Simulation summary

Ni2InSb [P21] | DFT-r2SCAN | volume: 16.3 Å³ per atom
ordered Al0.25In0.75N [Cm] | GFN1-xTB (tight binding) | volume: 16.1 Å³ per atom
ordered Mg0.4Zn0.6O [R3m] | DFT-PBE | volume: 12.4 Å³ per atom
ordered Cd0.5Zn0.5Te [P-4m2], (110) in-plane biaxial strain of +2.4% | DFT-PBEsol | volume: 31.4 Å³ per atom
ordered Si0.5Sn0.5 [Fmmm] | AM05 | volume: 28.8 Å³ per atom
CuGaAl [Fmmm] | DFT-PBE | volume: 15.4 Å³ per atom
GeSi3 [Cmcm], +1.5% uniaxial strain along [001] | DFT-r2SCAN | volume: 20.9 Å³ per atom
VHfCN [P4/mmm], (001) in-plane biaxial strain of -1% | DFT-PBE | volume: 10.6 Å³ per atom
alpha-gallium orthophosphate | SevenNet-0 (machine-learned potential) | volume: 13.7 Å³ per atom [lab value: volume = 12.60 Å³/atom (173 K, diffraction)]
ordered CdS0.625Se0.375 [Pm] | DFT (LDA) | volume: 25.2 Å³ per atom
w-boron nitride, (10-10) in-plane biaxial strain of -2% | DFT-PBEsol | volume: 5.7 Å³ per atom [lab value: unstrained BN (F-43m): volume = 5.91 Å³/atom (diffraction)]
ZnPb3 [P6_3/mmc] | DFT (LDA) | volume: 26.1 Å³ per atom
NbMo [Pm-3m] | DFT-r2SCAN | volume: 16.7 Å³ per atom
Nb6Mn16Ge7 [Fm-3m] | DFT-PBE | volume: 13.4 Å³ per atom
ordered CdS0.25Se0.75 [Cm], +2% axial strain in the [010] direction | DFT-PBEsol | volume: 27.3 Å³ per atom
Mg2ZrO4 [Imma], +3% axial strain in the [010] direction | DFT-PBEsol | volume: 11.9 Å³ per atom
SnSi5 [C2/m] | DFT-PBEsol | volume: 22.1 Å³ per atom
ordered NbAs0.5P1.5 [Cm], -2.25% axial strain in the [001] direction | DFT-PBEsol | volume: 16.0 Å³ per atom
chromium orthoniobate [I-4m2], (001) in-plane biaxial strain of +1% | DFT-PBEsol | volume: 11.9 Å³ per atom
3C-carborundum, -1.5% axial strain in the [001] direction | DFT-PBE | volume: 10.4 Å³ per atom [lab value: unstrained SiC (F-43m): volume = 10.35 Å³/atom (diffraction)]
MoNiSi [F-43m] | DFT-PBE | volume: 14.6 Å³ per atom
BiVSe4 [Cm] | SCAN | volume: 25.3 Å³ per atom
ordered Sn0.2Si0.8 [R-3m] | DFT-PBEsol | volume: 22.6 Å³ per atom
Fe3PtB4 [Imm2] | DFT-r2SCAN (remark: doubtful) | volume: 8.9 Å³ per atom